We ran HSE06+BSE on ordered Si0.25Ge0.75O2 [P-4] (+2.4% equibiaxial strain in (001), other strain components zero) and found that its lowest direct exciton binding energy is 1.434 eV, its energy of the first bright exciton is 4.648 eV and its n_BSE(589 nm) is 1.649.

We ran r2SCAN on NaCdPO4 [I-4] ((100)-plane biaxial strain: -1.5%) and found that its cell length c is 7.511 Å, its crystal density is 3.601 g cm⁻³, its average nearest-neighbor distance ⟨dNN⟩ is 1.736 Å, its smallest first-neighbour distance of sodium is 2.264 Å, its maximum distance from Na to its first-shell neighbors is 2.279 Å and its ε⊥ (normal to the (100) plane) is 1.538 %.

When CsRbGeBr4 [I4mm] ((110)-plane biaxial strain: -2%) is calculated with r2SCAN (remark: doubtful), the average electronic part of the relative permittivity is 4.697 and the mean long-wavelength refractive index is 2.167.

When PtAg2CuAl4 [P3m1] is calculated with SevenNet-0 (machine-learned potential) (remark: without LO-TO splitting), the ω_max(Γ) is 329 1/cm.

We ran HISS on NaCuHgSnSe4 [I-4] and found that its calculated band gap is 1.43 eV.

We ran PET-OMat-S (machine-learned potential) on ThSi2-type YSi2 (+1.5% equibiaxial strain in (001), other strain components zero) and found that its lowest Γ-point phonon frequency excluding acoustic modes (imaginary reported as negative) is 91.67 1/cm.

We ran r2SCAN on Mo4GeSn3 [P-6m2] and found that its lowest Γ-point phonon frequency excluding acoustic modes (imaginary reported as negative) is 71.61 1/cm.

When ScNbO4 [I4_1/a] is calculated with PBEsol, the harmonic average of the effective mass of holes over crystal directions is 1.695 m₀.

We ran HSEsol on Sr3N2 [C2/m] and found that its calculated band gap is 1.65 eV.

We ran ωB97X on Na2SiSeO6 [R3] (at the lattice parameters of Na2SiTeO6) and found that its calculated minimum direct band gap is 9.384 eV.

We ran PBEsol on Au4Zr2Se3S3 [Cm] and found that its E_f is -0.66 eV atom⁻¹.

We ran WC on Ba4H4At3Cl [I4mm] and found that its calculated band gap is 2.81 eV.

We ran rVV10 on monoclinic SiAs [C2/m] (at p = 6 GPa) (remark: without LO-TO splitting) and found that its ω_max(Γ) is 517 1/cm.

When Ba2IrZnO6 [Fm-3m] (at p = 6 GPa) is calculated with HSE06 (remark: not the ground state), the a-axis lattice constant is 7.981 Å, the crystal density is 8.209 g cm⁻³, the average nearest-neighbor distance ⟨dNN⟩ is 2.110 Å, the smallest first-neighbour distance of iridium is 1.910 Å, the maximum distance from Ir to its first-shell neighbors is 1.910 Å and the volume change is -3.883 %.

We ran r2SCAN on Sr2PtAgN [P4/mmm] and found that its basal-plane ρe-ph at 300 K is 19.85 micro-ohm cm, its phonon-limited resistivity along the c axis at 300 K is 6.172 micro-ohm cm, its dimensionless electron–phonon coupling λel-ph is 0.160 and its electron MFP at 300 K is 17.73 nm.

We ran PET-MAD-S 1.6 (machine-learned potential) on VW2N3 [R32] and found that its lowest Γ-point phonon frequency excluding acoustic modes (imaginary reported as negative) is 166.9 1/cm.

When LaTlS2 [R-3m] is calculated with PBEsol, the harmonic average of the effective mass of holes over crystal directions is 0.393 m₀, the Hill-averaged shear modulus GH is 23.04 GPa, the VRH-averaged elastic modulus E is 59.24 GPa, the elastic stiffness constant C11 is 82.21 GPa and the elastic stiffness constant C12 is 28.56 GPa.

We ran r2SCAN on layered perovskite Sr2VO4 ((001)-plane biaxial strain: +2%) and found that its ε⊥ (normal to the (001) plane) is -1.676 %.

We ran PBEsol on CdAlGaSe2Te2 [C2] and found that its static εr is 11.2.

We ran r2SCAN on Sc2HfPd [P4/mmm] and found that its E_f is -0.42 eV atom⁻¹.

We ran PBEsol on Ta3Zn [Pm-3n] and found that its V/N is 16.7 A^3/atom.

When Mg2PdO4 [Cmmm] is calculated with MACE-MPA-0 (machine-learned potential), the bulk modulus B is 103 GPa.

When ScTlSnBr6 [P312] (uniaxial ε_[1-100] = +1.5%, ε⊥ = 0) is calculated with r2SCAN, the calculated minimum direct band gap is 2.853 eV.

When ZrTiSe2Te2 [P3m1] is calculated with vdW-DF2, the V/N is 30.1 A^3/atom.

When Ti6PtAs2 [P-62m] is calculated with PBEsol, the E_f is -0.82 eV atom⁻¹.

When PdInSb [P3m1] is calculated with HSEsol+SOC, the calculated band gap is 0.00 eV.

When HfZr4Se10 [P-3m1] is calculated with HSE06, the calculated minimum direct band gap is 1.789 eV.

When B1 InAs is calculated with r2SCAN, the V/N is 22.9 A^3/atom. As measured, InAs (F-43m) has a volume of 27.79 Å³/atom (diffraction).

We ran HSE06+D3(BJ) on LaOI [P4/nmm] (remark: doubtful: it includes the strain energy of another functional's geometry) and found that its E_f is -3.21 eV atom⁻¹.

When Pd5Ag2Cu [I4/mmm] is calculated with BEEF-vdW, the V/N is 16.0 A^3/atom.

When ZnGaAlS2O2 [C2] ((001)-plane biaxial strain: +1%) is calculated with HSE06, the maximum distance from Al to its first-shell neighbors is 1.780 Å and the ε⊥ (normal to the (001) plane) is -0.574 %.

When tetragonal KHF2 is calculated with PBEsol, the E_f is -2.33 eV atom⁻¹. Experimentally, it has a formation enthalpy of -920.1 kJ/mol (tetragonal, 298 K).